DFT results

r²SCAN predicts that alpha-scandium has a bulk modulus B0 of 56 GPa. In experiments on it, the bulk modulus is 56 GPa (polycrystal, 298 K).
PET-OMat-S (machine-learned potential) predicts that cubic FeSr₂SeO₆ [Fm3̄m] has an average volume per atom of 12.2 Å³ per atom.
GGA-PBE predicts that rutile WO2 [P42/mnm] has an average volume per atom of 11.3 Å³ per atom. In the lab, WO2 (P21/c) shows a volume of 11.09 Å³/atom (diffraction).
rVV10 predicts that trigonal MoSTe [P3m1] (-1% (0001) biaxial strain) has a unit-cell parameter a of 3.367 angstrom, a c of 26.79 angstrom, a density ρ of 6.454 g/cm3, an average distance from each atom to its closest neighbor of 2.576 angstrom, a smallest first-neighbour distance of molybdenum of 2.451 angstrom and a largest Mo–ligand distance in the first coordination shell of 2.748 angstrom.
r2SCAN+D3(BJ) predicts that Si5C3 [R3m] (at 3 GPa) has a DOS near EF (about ±0.2 eV) of 0.263 states/eV per atom.
revPBE gives cubic TiMg₄N₄ [P4̄3m] an average electron effective mass of 3.13 m_e.
r²SCAN gives tetragonal SnZrPb₂O₆ [P4mm] an average electron effective mass of 0.36 m_e.
GGA-PBE predicts that tetragonal NbFeCa₂O₆ [P4/mmm] (remark: doubtful) has an average volume per atom of 12.3 Å³ per atom.
PET-OMat-S (machine-learned potential) gives rhombohedral SnGePb₁₂ [R3m] a formation enthalpy of 0.28 eV/atom.
GGA-PBEsol gives rutile GeO2 [P42/mnm] (-0.8% uniaxial strain along [100]) an energy relative to the unstrained structure of 0.339 meV per atom and a uniaxial stress σ (positive in tension) of -1.480 GPa.
SevenNet-l3i5 (machine-learned potential) gives monoclinic SnSi₄Ge₅ [Cm] a lowest zone-center optical phonon frequency (negative if imaginary) of 61.78 1/cm.
rSCAN predicts that rock-salt thallium bromide [Fm3̄m] has a calculated lowest direct bandgap of 2.387 eV. Experimentally, TlBr (Pm-3m) has a smallest direct gap of 3.02 eV.
GGA-PBEsol gives hexagonal Co₆HfGe₄Si₂ [P6̄m2] (+1% (112̄0) biaxial strain) a DOS near EF (about ±0.4 eV) of 0.692 states/eV per atom, an energy relative to the unstrained structure of 3.350 meV per atom and a mean in-plane stress σ∥ (positive = tensile) of 4.352 GPa.
mBJ gives monoclinic GeSi₂ [Cm] (at a pressure of 4 GPa) a directional harmonic mean hole mass ⟨1/mh*⟩⁻¹ of 0.250 m_e.
GGA-PBE predicts that PbFCl-type lanthanum oxyiodide [P4/nmm] (remark: without LO-TO splitting) has an ω_max(Γ) of 459 1/cm.
DFT-LDA predicts that alpha-cristobalite gallium phosphate (+1.6% [010] uniaxial strain) has an average electron effective mass of 0.55 m_e.
GGA-PBE predicts that B2 AuMg [Pm-3m] has an average volume per atom of 18.1 Å³ per atom. Experimentally, AuMg (Pm-3m) has a volume of 17.48 Å³/atom (diffraction).
HSEsol predicts that monoclinic TiSiO₄ (titanium orthosilicate) [C2] (+3% [001] uniaxial strain) has a calculated bandgap of 5.27 eV.
DFT-LDA predicts that LiMn2Se4 [Fd-3m] has a calculated bandgap of 0.00 eV.
PET-OMat-S (machine-learned potential) predicts that an ultrathin sheet of MoS₂ (molybdenum disulfide) (in-plane strain: +2.4%, biaxial) (remark: without LO-TO splitting) has an ω_max(Γ) of 449 1/cm.
DFT-LDA predicts that trigonal ReMoS₂Se₂ [P3m1] has a DOS near EF (about ±0.4 eV) of 0.421 states/eV per atom.
GGA-PBE predicts that rhombohedral MoMnTaP₃ [R3] has a net spin moment of 0.13 μ_B/atom.
AM05 predicts that trigonal ZnMnSe₂ [P3m1] (-1.6% (112̄0) biaxial strain) has an average volume per atom of 24.0 Å³ per atom.
HSE gives cubic SnTiSr₂O₆ [Fm3̄m] (at a pressure of 4.5 GPa) a calculated lowest direct bandgap of 4.848 eV.